{"compound": "Na7GdIn4", "space_group": "C2221", "method": "PBE+U", "maximum spin magnetic moment on a single atom [μB]": 7.130}
{"compound": "BaAgAs", "space_group": "P63/mmc", "method": "PBE+D4", "cell volume per atom [Å³/atom]": 27.8, "measured": "volume 27.32 Å³/atom (diffraction)"}
{"compound": "cubic perovskite strontium molybdate(IV)", "system": "under 2 GPa pressure", "method": "DFT (r2SCAN)", "cell volume per atom [Å³/atom]": 12.4}
{"compound": "M'-yttrium tantalate", "space_group": "P2/c", "system": "under 15 GPa pressure", "method": "DFT-PBE", "CBM effective mass [m_e]": 1.72}
{"compound": "rock-salt cesium fluoride", "method": "PBE+D3(BJ)", "CBM effective mass [m_e]": 0.42}
{"compound": "Mo5As4", "space_group": "I4/m", "method": "DFT-PBE", "enthalpy of formation [eV/atom]": -0.28}
{"compound": "InLi3O2", "space_group": "Cmme", "method": "DFT-PBEsol", "enthalpy of formation [eV/atom]": -1.29}
{"compound": "Li2HfMoO6", "space_group": "R3", "method": "DFT-PBEsol", "cell volume per atom [Å³/atom]": 11.1}